Calculated properties

| compound | symmetry | system | experiment | method | remark | result |
|---|---|---|---|---|---|---|
| Ca2CdSnN | P4/mmm | - | - | DFT (PBEsol) | - | incompressibility 63 GPa |
| ZrAu | Cmcm | - | - | r²SCAN+rVV10 | - | near-Fermi-level density of states (DOS, window half-width ≈ 0.2 eV) 1.048 states/eV per atom; mean Fermi speed 2.585 10⁵ m/s |
| Zr3Nb3Ir2 | R32 | - | - | DFT (PBEsol) | - | E_f -0.43 eV atom⁻¹ |
| Ti6AlSi | P-6m2 | - | - | WC | - | calculated E_gap 0.00 eV |
| Zr2SnPtS8 | P3m1 | - | - | HSE06 hybrid DFT | - | calculated direct band gap 2.042 eV |
| InAlB2P4 | Pmm2 | - | - | r2SCAN meta-GGA | - | lowest zone-center optical phonon frequency (negative if imaginary) 92.74 1/cm |
| ScVO4 | Cmcm | - | ScVO4 (zircon, I41/amd): bulk modulus = 178 GPa (300 K, high-pressure powder XRD) | r2SCAN meta-GGA | - | incompressibility 92 GPa |
| Rb2CdF2I2 | I4/mmm | -1.5% equibiaxial strain in (001), other strain components zero | - | r2SCAN meta-GGA | without LO-TO splitting | top zone-centre optical mode 229 1/cm |
| La7In | Fm-3m | uniaxially strained by +4.5% along [110] | - | HSE06 hybrid DFT | - | V/N 35.8 Å3/atom |
| rhombohedral Al4C3 | - | (11-20)-plane biaxial strain: -0.75% | unstrained Al4C3 (R-3m): volume = 11.42 Å³/atom (diffraction) | PET-OMAD-S (machine-learned potential) | - | V/N 11.4 Å3/atom |
| Mg2ZnTe3 | P-3m1 | - | - | DFT (PBEsol) | - | V/N 24.8 Å3/atom |
| Sr2Sn4Sb3As | Cm | - | - | DFT (PBEsol) | - | V/N 30.4 Å3/atom |
| Hf3TiN4 | Cmmm | - | - | HISS | - | calculated E_gap 0.00 eV |
| Cs2ZnGeTe4 | I-42m | keeping the Cs2ZnSnTe4 lattice | - | evGW0@PBEsol | - | calculated E_gap 1.99 eV |
| La2LuAlS6 | R3 | - | - | MACE-MPA-0 (machine-learned potential) | - | lowest zone-center optical phonon frequency (negative if imaginary) 75.12 1/cm |
| MnSi4 | Im-3m | keeping the MnGe4 lattice | - | HSE06 hybrid DFT | - | calculated E_gap 0.00 eV |
| In2Ga2AsSb3 | Pmm2 | (100)-plane biaxial strain: -2% | - | SG4 | without LO-TO splitting | top zone-centre optical mode 222 1/cm |
| BaCaAg2Sn2 | Imm2 | -2.25% biaxial strain in the (100) plane, other dimensions held | - | r2SCAN meta-GGA | without LO-TO splitting | top zone-centre optical mode 165 1/cm |
| BaZnGa2Si | I-4m2 | - | - | SevenNet-0 (machine-learned potential) | - | Voigt–Reuss–Hill shear modulus 9.37 GPa; isotropic Young's modulus in the Voigt–Reuss–Hill (VRH) scheme 26.35 GPa; C11 57.53 GPa; C12 42.66 GPa; C13 39.02 GPa; C33 61.94 GPa |
| TiHfCN | I-4m2 | - | - | DFT (PBEsol) | - | incompressibility 268 GPa |
| In7PAs6 | R3m | - | - | DFT (PBEsol) | - | V/N 27.8 Å3/atom |
| Ta6SeS | Pm-3 | - | - | DFT (PBEsol) | - | E_f -0.02 eV atom⁻¹ |
| Rb2ZnCl4 | I4/mmm | keeping the Rb2CdCl4 lattice | - | r2SCAN meta-GGA | without LO-TO splitting | top zone-centre optical mode 239 1/cm |
| Zn2YSi2 | P4/mmm | - | - | r2SCAN meta-GGA | - | V/N 17.3 Å3/atom |